Computed values

Rb₃NbO₈ in I-42m, no. 121 by vdW-DF-cx -> calculated smallest direct gap 2.922 eV
yttrium sesquicarbide in I-43d, no. 220, -1.5% [111] uniaxial strain by GGA-PBEsol -> calculated band gap 0.0 eV; vs measured: unstrained Y2C3 (I-43d): band gap = 0 eV (a metal, no gap)
AgNa₇O₄ in R-3m, no. 166 by GGA-PBEsol -> density 2.281 g/cm³, mean distance to the nearest neighbour 2.121 Å, lattice constant a 7.159 Å, lattice constant c 16.37 Å, mean distance from the Na site to its 2 nearest neighbours 2.163 Å
NbWSe₂Te₂ in P3m1, no. 156, -1% (0001) biaxial strain by PBE+D3(BJ) -> lattice constant a 3.416 Å, lattice constant c 13.13 Å, density 8.638 g/cm³, mean distance to the nearest neighbour 2.621 Å, shortest distance from Nb to its first shell of neighbours 2.571 Å, longest distance from Nb to its first shell of neighbours 2.770 Å
ZrNiAl in P-62m, no. 189, -1.5% (0001) biaxial strain by PET-MAD-S 1.6 (machine-learned potential) -> energy relative to the unstrained cell 0.698 meV/atom, mean in-plane stress, positive in tension -0.401 GPa
Zr₄HfO₁₀ in Immm, no. 71 by r²SCAN -> longest distance from Zr to its first shell of neighbours 2.205 Å
hexagonal yttrium orthoaluminate by r²SCAN -> calculated band gap 4.4 eV
Mg4SnSiO8 in F-43m by r²SCAN -> shear modulus (Hill average) 86.89 GPa, Young's modulus (Hill average) 222.0 GPa, elastic constant C11 255.4 GPa, elastic constant C12 121.4 GPa, elastic constant C44 103.4 GPa
La2YSc3O9 in P4/mmm by PBE0+D3(BJ) -> calculated band gap 4.7 eV
Li2TaNbAs2Cl2 in P-6m2 by PBE+D3(BJ) -> density 6.480 g/cm³, mean distance to the nearest neighbour 2.581 Å, lattice constant a 3.195 Å, lattice constant c 44.23 Å, mean distance from the As site to its 6 nearest neighbours 2.601 Å
wurtzite CdTe in P63mc by MACE-MPA-0+D3(BJ) (machine-learned potential) -> bulk modulus 38 GPa; vs measured: CdTe (F-43m): bulk modulus = 43.7 GPa
Cd₃Zn₂S₃Se₂ in Cm, no. 8 by GGA-PBE -> volume 25 Å³/atom
ScGa3O6 in Cm by MACE-MPA-0+D3(BJ) (machine-learned potential) -> volume 11 Å³/atom
Pb₄SSeTe₂ in P2/m, no. 10, sheared by +3.6% between the [100] and [010] axes by GGA-PBE -> mean distance to the nearest neighbour 3.088 Å, shortest distance from Te to its first shell of neighbours 3.214 Å, longest distance from Te to its first shell of neighbours 3.296 Å
MgZnCo₄O₈ in F-43m, no. 216 by PBEsol+U -> volume 9 Å³/atom
In3GaSe4 in I422, at 0.5 GPa by GLLB-SC -> calculated band gap 0.5 eV